First-principles data

formula  symmetry  lab value  method  remark  formation energy from the elements [eV per atom]
monoclinic ordered PtPdGe$_{0.5}$Si$_{1.5}$  Pm  -  PBEsol  -  -0.6
alpha-quartz SiO$_{2}$  P3$_{2}$21  formation enthalpy -910.9 kJ/mol (298 K, Kubaschewski thermochemical tables)  WC  doubtful: it includes the strain energy of another functional's geometry  -2.7